Computed values

ordered Hf0.5Ti0.5B2 [No. 191] was studied in r2SCAN meta-GGA, where its electronic DOS in a window of about ±0.2 eV centered on the Fermi energy equals 0.133 states/eV per atom, its Drude plasma energy ħω_p averaged over directions equals 4.190 eV, its ħω_p,ab equals 4.395 eV, its bare c-axis plasma frequency ω_p,c equals 3.746 eV, its orientationally averaged ρλ figure of merit equals 21.79 10⁻¹⁶ Ω m² and its ρλ figure of merit for basal-plane transport equals 19.27 10⁻¹⁶ Ω m².

Within DFT (PBEsol), Zr2RuZn [No. 123] is found to have an electronic DOS in a window of about ±0.2 eV centered on the Fermi energy of 0.485 states/eV per atom, a Hill-averaged shear modulus G_H of 55.39 GPa, a Hill Young's modulus E_H of 147.8 GPa, an elastic tensor component C11 of 234.4 GPa, an elastic tensor component C12 of 113.7 GPa and an elastic tensor component C13 of 118.7 GPa.

Measurements on unstrained MnSi (cubic B20, P213) find an ordered moment of 0.4 μB (for Mn, 0 K). Within r2SCAN meta-GGA, B20 MnSi [P213] (+2.25% biaxial strain in the (001) plane) is found to have an electronic DOS in a window of about ±0.2 eV centered on the Fermi energy of 0.295 states/eV per atom, a degree of spin polarisation around E_F of -49.30 %, a largest atomic spin magnetic moment of 2.311 μ_B, an elastic strain energy of 13.79 meV per atom and an average of the two in-plane principal stresses (tension taken as positive) of 7.968 GPa.

L21 MnCo2Al (under biaxial strain of +1.6% in the (001) plane, other dimensions fixed) was studied in HSE12s, where its electronic DOS in a window of about ±0.2 eV centered on the Fermi energy equals 0.257 states/eV per atom, its degree of spin polarisation around E_F equals -7.08 % and its largest atomic spin magnetic moment equals 4.315 μ_B.

PdPtH6 [No. 148] was studied in HSE06 hybrid DFT, where its electronic DOS in a window of about ±0.2 eV centered on the Fermi energy equals 0.107 states/eV per atom, its Hill-averaged shear modulus G_H equals 18.61 GPa, its Hill Young's modulus E_H equals 45.43 GPa, its elastic tensor component C11 equals 47.84 GPa, its elastic tensor component C12 equals 8.04 GPa and its elastic tensor component C13 equals 18.65 GPa.

BaRu2GeAs [No. 107] was studied in r2SCAN meta-GGA, where its electronic DOS in a window of about ±0.2 eV centered on the Fermi energy equals 0.451 states/eV per atom, its Drude plasma energy ħω_p averaged over directions equals 3.420 eV, its ħω_p,ab equals 3.044 eV, its bare c-axis plasma frequency ω_p,c equals 4.070 eV, its orientationally averaged ρλ figure of merit equals 20.41 10⁻¹⁶ Ω m² and its ρλ figure of merit for basal-plane transport equals 26.00 10⁻¹⁶ Ω m².

Within TPSS, MoPd3 [No. 194] is found to have an electronic DOS in a window of about ±0.2 eV centered on the Fermi energy of 0.900 states/eV per atom.

Within SOGGA, Ca2Ga3 [Immm] is found to have an electronic DOS in a window of about ±0.2 eV centered on the Fermi energy of 0.564 states/eV per atom.

L11 AuCu was studied in OFR2, where its electronic DOS in a window of about ±0.2 eV centered on the Fermi energy equals 0.307 states/eV per atom and its Fermi-surface average of v_F equals 11.08 10⁵ m/s.

Experiment gives CrB2 (P6/mmm) an ordered moment of 0.5 μB (hexagonal C32 (AlB2-type), single crystal, for Cr, neutron scattering). AlB2-type chromium diboride was studied in SOGGA, where its electronic DOS in a window of about ±0.2 eV centered on the Fermi energy equals 0.845 states/eV per atom, its Fermi-surface average of v_F equals 2.815 10⁵ m/s, its degree of spin polarisation around E_F equals 50.83 % and its largest atomic spin magnetic moment equals 0.433 μ_B.

Within GAM, A15 V3Sb [No. 223] is found to have an electronic DOS in a window of about ±0.2 eV centered on the Fermi energy of 0.682 states/eV per atom.

V2MoSi2 [No. 127] was studied in DFT-LDA (remark: doubtful: the average over energy may be far from the value at the Fermi level itself, and can even change the other way), where its electronic DOS in a window of about ±0.2 eV centered on the Fermi energy equals 0.876 states/eV per atom.

La4Mg3Ga [No. 166] was studied in DFT-LDA, where its electronic DOS in a window of about ±0.2 eV centered on the Fermi energy equals 0.953 states/eV per atom.

Within AM05, ZrCoNiSi2 [No. 119] (-2% strain applied along the [001] axis) is found to have an electronic DOS in a window of about ±0.2 eV centered on the Fermi energy of 0.726 states/eV per atom, a degree of spin polarisation around E_F of 5.40 %, a largest atomic spin magnetic moment of 0.340 μ_B, an elastic strain energy of 2.877 meV per atom and a uniaxial stress (tension positive) of -3.627 GPa.

ordered Hf0.5Zr0.5SeTe [No. 12] (-2.4% isotropic strain within the (100) plane) was studied in rVV10, where its electronic DOS in a window of about ±0.2 eV centered on the Fermi energy equals 0.206 states/eV per atom, its elastic strain energy equals 10.09 meV per atom and its average of the two in-plane principal stresses (tension taken as positive) equals -2.372 GPa.

Within HSE06 hybrid DFT, AuInTe2 [No. 160] is found to have an electronic DOS in a window of about ±0.2 eV centered on the Fermi energy of 0.126 states/eV per atom.